First-principles data

orthorhombic Pt3Ti2 [Cmcm], +2.4% [001] uniaxial strain, lateral dimensions fixed by MEAM (force field) => energy relative to the unstrained cell 9.093 meV/atom, uniaxial stress, positive in tension 7.503 GPa
cubic TlSrO3 [Pm-3m] by rMGGAC => density of states within about 0.2 eV of the Fermi level 0.238 states/eV per atom
tetragonal GaCo4Pt4 [I4/mmm] by DFT (PBEsol) (remark: without LO-TO splitting) => highest zone-center phonon frequency 252 cm-1
orthorhombic Mg2PN3 [Cmc2_1], [001] axis strained uniaxially by +0.75% by HSE06 hybrid DFT => onset of strong absorption (10 per μm) 6.440 eV, reflectance at 589 nm 10.22 %, refractive index at 589 nm 1.940, extinction coefficient at 589 nm 0.000, refractive index at 193 nm 2.515, extinction coefficient at 193 nm 0.144
tetragonal Ga4Zn3PtSr2 [P-4m2] by r2SCAN meta-GGA => density of states within about 0.2 eV of the Fermi level 0.404 states/eV per atom
trigonal Ag2ClI [P3m1] by PET-OMAD-S (machine-learned potential) => lowest optical phonon at the zone centre (negative if imaginary) 18.06 cm⁻¹
D03-ordered triiron aluminide by PET-OMat-S (machine-learned potential) => volume 12 Å³/atom
stibnite antimony(III) sulfide, (100) biaxial strain, ε = -0.75% by rev-vdW-DF2 => hole mass (harmonic mean over directions) 0.880 m_e, energy relative to the unstrained cell 0.790 meV/atom, mean in-plane stress, positive in tension -0.674 GPa
orthorhombic IrCr2 [Cmcm] by DFT (PBEsol) (remark: doubtful: the average over energy may be far from the value at the Fermi level itself, and can even change the other way) => density of states within about 0.2 eV of the Fermi level 1.212 states/eV per atom
trigonal TeP2O6F2 [P-3], (0001) biaxial strain, ε = +1% by HSE06+D3 => calculated band gap 5.0 eV
cubic InLu3C [Pm-3m], (110) biaxial strain, ε = -0.8% by DFT (PBEsol) => density of states within about 0.2 eV of the Fermi level 0.141 states/eV per atom, energy relative to the unstrained cell 2.032 meV/atom, mean in-plane stress, positive in tension -1.812 GPa
tetragonal Rh2MoTaTi2 [P4mm] by DFT (PBEsol) => density 10.50 g/cm³, mean distance to the nearest neighbour 2.594 Å, lattice constant a 3.170 Å, lattice constant c 9.105 Å, mean distance from the Rh site to its first shell of neighbours 2.823 Å
orthorhombic C5H10CdN4O4S2 [P2_12_12_1], at 6 GPa by rVV10 (remark: doubtful) => hole mass (harmonic mean over directions) 3.381 m_e
orthorhombic Cu3AsS3Se [Ama2] by r2SCAN-L (remark: doubtful: it includes the strain energy of another functional's geometry) => energy relative to the Cm order 3.184 meV/atom
LaP2 [Fm-3m] by rSCAN => density of states within about 0.2 eV of the Fermi level 1.023 states/eV per atom, mean Fermi velocity 5.399 10⁵ m/s
C4H6Cl10Si4 [P-1], at 2 GPa by DFT-LDA => volume 15 Å³/atom; vs measured: C4H6Cl10Si4 (P-1) at ambient pressure: volume 18.94 Å³/atom (293 K, diffraction)
orthorhombic Ag2FeSc6 [Amm2], (010) biaxial strain, ε = +1.6% by r2SCAN-L => volume 21 Å³/atom
orthorhombic GaSc2Sb [Cmcm], [001] axis strained uniaxially by -2.4% by r2SCAN meta-GGA => mean transverse strain 0.652 %
orthorhombic AgCaSb [Pnma], (001) biaxial strain, ε = +1.5% by MVS => onset of strong absorption (10 per μm) 1.958 eV, reflectance at 589 nm 42.05 %, refractive index at 589 nm 4.522, extinction coefficient at 589 nm 0.848, refractive index at 193 nm 1.379, extinction coefficient at 193 nm 1.666
orthorhombic AgKO2 [Pmmm], (001) biaxial strain, ε = -1% by r2SCAN meta-GGA => hole mass (harmonic mean over directions) 1.699 m_e, energy relative to the unstrained cell 1.573 meV/atom, mean in-plane stress, positive in tension -1.402 GPa
orthorhombic CaB4O7 (calcium tetraborate) [Cmcm] by DFT (PBEsol) => formation energy -2.7 eV/atom; vs measured: CaB4O7 (P21/c): formation enthalpy -798.8 kcal/mol (single crystal, 298 K)
trigonal SnGeSSe3 [P3m1], (0001) biaxial strain, ε = +0.8% by HSE06+D3 => lattice constant a 3.684 Å, lattice constant c 24.83 Å, density 5.238 g/cm³, mean distance to the nearest neighbour 2.589 Å, shortest distance from S to its first shell of neighbours 2.493 Å, longest distance from S to its first shell of neighbours 2.573 Å
rhombohedral CaBaPBr [R-3m] by SevenNet-0 (machine-learned potential) (remark: without LO-TO splitting) => highest zone-center phonon frequency 220 cm-1
orthorhombic TaCa2O3 [Immm], at 12 GPa by r2SCAN meta-GGA => density of states within about 0.2 eV of the Fermi level 0.355 states/eV per atom
trigonal Sn7In2 [P-31m] by TM => density of states within about 0.2 eV of the Fermi level 0.455 states/eV per atom
monoclinic Al3Cu2CoTaScLi [Pm], (001) biaxial strain, ε = -1.6% by r2SCAN meta-GGA => density of states within about 0.2 eV of the Fermi level 0.642 states/eV per atom, energy relative to the unstrained cell 3.848 meV/atom, mean in-plane stress, positive in tension -2.622 GPa
tetragonal PbTh [P4/mmm] by r2SCAN meta-GGA => formation energy -0.4 eV/atom
orthorhombic Al3InSb4 [Fmmm] by r2SCAN meta-GGA => bulk modulus 64 GPa
C16H28CuN2O2 [C2/c], -1.5% biaxial strain in the (100) plane by HSE06+D3 => calculated band gap 2.8 eV
Y3PdCd2 [P-3m1] by r2SCAN meta-GGA => formation energy -0.6 eV/atom
tetragonal RhV2 [I4/mmm] by optB86b-vdW => density of states within about 0.2 eV of the Fermi level 1.515 states/eV per atom, mean Fermi velocity 2.688 10⁵ m/s
Cu5Al6 [Immm] by PET-OMat-S (machine-learned potential) (remark: without LO-TO splitting) => highest zone-center phonon frequency 330 cm-1